{"formula": "tetragonal NiPtCo3Fe5", "sg": "P4mm", "xc": "PBEsol", "volume [Å³ per atom]": 11.5}
{"formula": "orthorhombic Be8S7O", "sg": "Imm2", "xc": "r²SCAN", "volume [Å³ per atom]": 14.0}
{"formula": "monoclinic Al2Hg3ZnBa2Ge2", "sg": "C2", "xc": "r²SCAN", "volume [Å³ per atom]": 24.4}
{"formula": "MgHgPb2P4", "sg": "I-4", "xc": "r²SCAN", "volume [Å³ per atom]": 26.7}
{"formula": "orthorhombic NiPtCo4", "sg": "Pmm2", "xc": "r²SCAN", "volume [Å³ per atom]": 11.6}
{"formula": "tetragonal Ir3NbSi2", "sg": "P4/mmm", "xc": "GAM", "volume [Å³ per atom]": 13.8}
{"formula": "Ta5Pd", "sg": "Cmmm", "xc": "PBEsol", "volume [Å³ per atom]": 17.1}
{"formula": "In4Al4PNAs6", "sg": "I-42m", "xc": "PET-OMat-S+D3(BJ) (machine-learned potential)", "volume [Å³ per atom]": 23.4}
{"formula": "orthorhombic Ni2CuPt6WMo2", "sg": "Cmmm", "xc": "MACE-MPA-0 (machine-learned potential)", "volume [Å³ per atom]": 14.6}
{"formula": "rhombohedral Al4InP3Sb2", "sg": "R3m", "xc": "PET-OMAD-S (machine-learned potential)", "volume [Å³ per atom]": 24.6}
{"formula": "monoclinic Mo8NiCr7B8", "sg": "Cm", "xc": "PET-OMat-S (machine-learned potential)", "volume [Å³ per atom]": 10.8}
{"formula": "orthorhombic Co2MgP2", "sg": "Fmmm", "xc": "HSE06", "volume [Å³ per atom]": 12.3}
{"formula": "Sc6SnPbS", "sg": "P3m1", "xc": "PBEsol", "volume [Å³ per atom]": 21.5}
{"formula": "triclinic CuCd2P2O8", "sg": "P-1", "xc": "SevenNet-l3i5 (machine-learned potential)", "volume [Å³ per atom]": 13.3, "experiment": "volume 12.51 Å³/atom (295 K, diffraction)"}
{"formula": "monoclinic SiTeS", "sg": "C2", "xc": "HSE06+D3(BJ)", "volume [Å³ per atom]": 28.0}
{"formula": "MoCo3", "sg": "Pmmn", "xc": "r²SCAN", "volume [Å³ per atom]": 11.4, "experiment": "MoCo3 (P63/mmc): volume 11.69 Å³/atom (diffraction)"}
{"formula": "tetragonal potassium orthovanadate", "sg": "I-42m", "xc": "r²SCAN", "volume [Å³ per atom]": 20.1, "experiment": "volume 17.82 Å³/atom (diffraction)"}
{"formula": "monoclinic AgSi2As3", "sg": "Cc", "xc": "PBEsol", "volume [Å³ per atom]": 22.1}
{"formula": "YBiO4", "sg": "I41/amd", "xc": "r²SCAN", "volume [Å³ per atom]": 15.6}
{"formula": "AlCrMgO4 spinel", "sg": "Imma", "xc": "PBEsol", "volume [Å³ per atom]": 9.8}
{"formula": "triclinic Cd4RbCs3O2Se4", "sg": "P1", "xc": "r²SCAN", "volume [Å³ per atom]": 29.3}
{"formula": "monoclinic Hg2MgTe3", "sg": "Cc", "xc": "r²SCAN", "volume [Å³ per atom]": 34.9}
{"formula": "monoclinic lithium orthoniobate", "sg": "C2/m", "xc": "MACE-MPA-0 (machine-learned potential)", "volume [Å³ per atom]": 9.8, "experiment": "volume 9.39 Å³/atom (20 K, diffraction)"}
{"formula": "orthorhombic BiIn2S", "sg": "Fddd", "xc": "PET-OMat-S (machine-learned potential)", "volume [Å³ per atom]": 27.5}
{"formula": "monoclinic Sn2GeZnO4", "sg": "Pm", "xc": "rVV10", "volume [Å³ per atom]": 18.2}
{"formula": "monoclinic Al2Ru3Ge", "sg": "P2/m", "xc": "r²SCAN", "volume [Å³ per atom]": 13.3}
{"formula": "triclinic Zn4Mg4Te3Se5", "sg": "P1", "xc": "PBEsol", "volume [Å³ per atom]": 26.5}
{"formula": "monoclinic Pb4AsI5", "sg": "C2/m", "xc": "r²SCAN", "volume [Å³ per atom]": 40.3}
{"formula": "orthorhombic InY2N", "sg": "Cmcm", "xc": "r²SCAN", "volume [Å³ per atom]": 20.5}
{"formula": "hexagonal Al3FeTi2", "sg": "P63/mmc", "xc": "PBEsol", "volume [Å³ per atom]": 14.5}
{"formula": "tetragonal NiK3O2", "sg": "P42/mnm", "xc": "PET-OMat-S (machine-learned potential)", "volume [Å³ per atom]": 22.0, "experiment": "NiK3O2 (P41212): volume 21.34 Å³/atom (diffraction)"}
{"formula": "monoclinic AgPdO2", "sg": "P2/m", "xc": "r²SCAN", "volume [Å³ per atom]": 13.2}